Computed values

* Ti₂Ni₃ (space group Cmcm), platinum on the nickel site (Pt_Ni) (next to 7 Ni and 5 Ti), 8.33% Pt: r²SCAN+rVV10 density of states within about 0.4 eV of the Fermi level 0.709 states/eV per atom
* LiBiF4 (space group I41/a), (001) surface, 8.4 Å film: hybrid DFT (HSE06) surface energy 0.50 J/m2
* Sr3NbAl2O9 (space group P-3m1): HSE12s elastic constant C33 353.0 GPa, elastic constant C44 99.53 GPa, Poisson's ratio (Hill average) 0.274
* CsRbCd2SbAs (space group Imm2): r²SCAN+SOC formation energy -0.52 eV/atom
* (100)-oriented Zr₈Cu surface (space group I4/mmm), 9.5 Å film: DFT (r2SCAN) mean distance to the nearest neighbour 2.937 Å, distance between the film's outermost nuclei 7.664 Å, shortest distance between two atoms 2.654 Å
* (010)-oriented beta-NaGaO₂ surface, 10.8 Å film: BEEF-vdW ionization energy 6.02 eV
* (112̄0)-oriented Hf₄AlC₂Se surface (space group P6̄m2), 5.0 Å film: HISS work function 3.58 eV
* RbBrCl₂ (space group P6₃/mmc), selenium on the bromine site (Se_Br), 1 in 8: PBEsol+SOC net spin moment of the cell 1.003 μB, largest spin moment on one atom 0.478 μB, largest orbital moment on one atom, in size 0.437 μB
* Pb₃CdSSe₃ (space group Imm2): rVV10 (remark: without LO-TO splitting) highest zone-center phonon frequency 202 cm-1
* (100)-oriented FrNaH₂ surface (space group P4/nmm), 9.0 Å film: MS-PBEl computed band gap 3.01 eV
* Mg2Zn2Al, (100) film, about 13 Å thick (on the ordered crystal's own axes): DFT (PBEsol) density of states within about 0.2 eV of the Fermi level 0.437 states/eV per atom
* La₈Ge₅Sb (space group I4̄), neutral antimony on the germanium site (Sb_Ge) (site 2 of 2), 28-atom cell, from the pure elements: DFT (r2SCAN) formation energy -0.78 eV
* Pb5CdS6 (space group C2/m), (100) surface, 10.1 Å film: DFT (PBEsol) surface energy 0.53 J/m2
* ordered GaTa₀.₅Nb₀.₅O₄ (space group P2): SG4 (remark: doubtful: it includes the strain energy of another functional's geometry) energy of mixing from GaTaO4 and GaNbO4 in the P2/c structure -0.134 meV/atom
* CeAgGe (space group P6₃mc): r²SCAN-L largest spin moment on one atom 0.892 μB; vs experimental value: ordered moment = 1.6 μB (for Ce, neutron powder diffraction)
* (010)-oriented Pd₃CuZn surface (space group Cmcm), 8.3 Å film: hybrid DFT (HSE06) work function 4.89 eV